Simulation summary

3C-silicon carbide (F-43m) was studied in HSE06+D3, where its static dielectric constant κ equals 9.5. Experimentally, it has a static permittivity of 10 (3C).
cubic lithium iodide was studied in HSEsol, where its static dielectric constant κ equals 15.8. As measured, LiI (Fm-3m) has a static permittivity of 16.85.
Within GGA-PBEsol, rock-salt barium oxide (Fm-3m) is found to have a static dielectric constant κ of 111.0. When it is measured, the static permittivity is 34 (at 248 and 333 K, 600 MHz).
zinc-blende CdTe (F-43m) was studied in HSE06+D3, where its static dielectric constant κ equals 9.5. In experiments on CdTe (F-43m), the static permittivity is 10.2 (zincblende, 300 K).
Within r²SCAN+D4, ZnO (zinc oxide) is found to have a static dielectric constant κ of 9.0. Measurements on it find a static permittivity of 8.84.
hexagonal cadmium selenide was studied in DFT-LDA, where its static dielectric constant κ equals 11.1. Experiment gives CdSe (P63mc) a static permittivity of 9.7 (low frequency).
Within r²SCAN+D3, PrScO3 (Pnma) is found to have a static dielectric constant κ of 23.2. In experiments on PrScO3 (Pnma), the static permittivity is 29 (film, along b, microwave microscopy).
scheelite-type barium molybdate (I41/a) was studied in revPBE+D3, where its static dielectric constant κ equals 10.3. As measured, it has a static permittivity of 8.6 (polycrystal, microwave dielectric measurement).
Within PBE0, orthorhombic GeS (Pnma) is found to have a static dielectric constant κ of 14.9. As measured, it has a static permittivity of 25.1 (along c).
BaNiF4 (barium nickel fluoride) (Cmc21) was studied in PBE+U, where its static dielectric constant κ equals 11.8.
ceria (CeO2) (Fm-3m) was studied in HSEsol, where its static dielectric constant κ equals 25.7. Experiment gives it a static permittivity of 26 (cubic).
Sr(N3)2 (strontium azide) (Fddd) was studied in r²SCAN+D3, where its static dielectric constant κ equals 6.1. When it is measured, the static permittivity is 8.3.